First-principles data

Within SevenNet-0+D3(BJ) (machine-learned potential), Sn3GeS2Se6 (space group P3m1) (-2.4% uniaxial strain along [1-100]) is found to have a volume of 24.0 Å³ per atom. Within TPSS, rock-salt ScN (space group Fm-3m) is found to have a volume of 11.5 Å³ per atom. Measurements on it find a volume of 11.46 Å³/atom (diffraction). Within DFT (r2SCAN), LaLuH4 (space group P4/nmm) (2/2 superlattice) is found to have a volume of 12.6 Å³ per atom. Within DFT (LDA), Ca6SSe5 (space group C2/m) is found to have a volume of 24.1 Å³ per atom. Within DFT (PBEsol), TiTaZnC (space group R3m) is found to have a volume of 13.7 Å³ per atom. Within DFT (r2SCAN), ZrPd2Zn (space group I4/mmm) is found to have a volume of 16.0 Å³ per atom. Mn5Ga (space group Cmmm) was studied in DFT (PBEsol), where its volume equals 11.1 Å³ per atom. Within r²SCAN+rVV10, Mg3Y6Cu2Ni (space group Cmmm) (+1% biaxial strain in the (010) plane) is found to have a volume of 24.1 Å³ per atom. Within r²SCAN-L, BeO (space group P42/mnm) is found to have a volume of 7.2 Å³ per atom. As measured, it has a volume of 6.97 Å³/atom (diffraction). BaCaNb2O6 (space group Fm-3m) (P = 7.5 GPa) was studied in DFT (LDA), where its volume equals 12.2 Å³ per atom. Zn2SnSiN4 (space group I-4) (+1% biaxial strain in the (001) plane) was studied in DFT (LDA), where its volume equals 11.5 Å³ per atom. Within rVV10, ThOHF (space group R-3m) is found to have a volume of 13.2 Å³ per atom. LaBi2O4Cl (space group P4/mmm) was studied in DFT (PBEsol), where its volume equals 17.4 Å³ per atom. Within r²SCAN+D3(BJ), Hf2TaSe4Te2 (space group P3m1) (uniaxially strained by -0.5% along [1-100]) is found to have a volume of 25.8 Å³ per atom. stannic oxide (space group Pbca) ((001) plane strained biaxially by +1.5%) was studied in CAM-B3LYP, where its volume equals 11.5 Å³ per atom. In the lab, unstrained SnO2 (P42/mnm) shows a volume of 11.97 Å³/atom (diffraction). Zr2SSeTe2 (space group P3m1) was studied in rev-vdW-DF2, where its volume equals 27.4 Å³ per atom. Ru2CuAl3 (space group Cmmm) (P = 2.5 GPa) was studied in DFT (r2SCAN), where its volume equals 12.9 Å³ per atom. Within PET-OMAD-S (machine-learned potential), HgPb3Se3Te (space group R3m) (P = 6 GPa) is found to have a volume of 24.1 Å³ per atom. Ta6NiPt3 (space group Amm2) (-1.5% biaxial strain in the (100) plane) was studied in DFT (PBEsol), where its volume equals 16.0 Å³ per atom. OsRuFe2P8 (space group C2/m) was studied in SevenNet-0 (machine-learned potential), where its volume equals 13.8 Å³ per atom. ReAlPb (space group I4mm) was studied in DFT (PBEsol), where its volume equals 17.4 Å³ per atom. Within DFT (r2SCAN), CoAlGe (space group P4/nmm) (+1% biaxial strain in the (110) plane) is found to have a volume of 14.3 Å³ per atom. TiRhGe (space group P-62m) was studied in DFT (r2SCAN), where its volume equals 15.1 Å³ per atom. Ag3WO3F3 (space group R3) was studied in TM, where its volume equals 13.5 Å³ per atom.